Computed values

crystal	space group	case	method	volume [Å³/atom]	lab value
Al2AsP	P3m1	-	GFN1-xTB (tight binding)	21	-
CN4Ti5	Immm	uniaxial strain ∥ [001]: -1.6%	CHGNet 0.3.0 (machine-learned potential)	10	-
H3Y	Fm-3m	(001) in-plane biaxial strain of +1.2%	PET-OMat-S (machine-learned potential)	9	unstrained H3Y (P-3c1): volume = 9.57 Å³/atom (diffraction)
CoF3K	P4/mmm	P = 3 GPa	DFT (r2SCAN)	13	CoF3K (Pm-3m) at ambient pressure: volume = 13.49 Å³/atom (diffraction)
HNNi2	P-4m2	-	DFT-PBEsol	8	-
Al5Nb	P-3m1	-	DFT (LDA)	16	-
GeSbSe	Pnna	-	PBE+D3(BJ)	29	-
CNTi4	I-4m2	(001) in-plane biaxial strain of -1%	rSCAN	13	-
O6Pb2TaTi	P4/mmm	uniaxial strain ∥ [110]: -0.8%	DFT-PBEsol	13	-
InN4ScY2	R3m	(11-20) in-plane biaxial strain of -2.4%	DFT-PBEsol	13	-
PbS2	I4/mcm	(100) in-plane biaxial strain of -1%	SevenNet-l3i5 (machine-learned potential)	24	-
NaMnTiO4	Pnma	-	PBE+U	11	-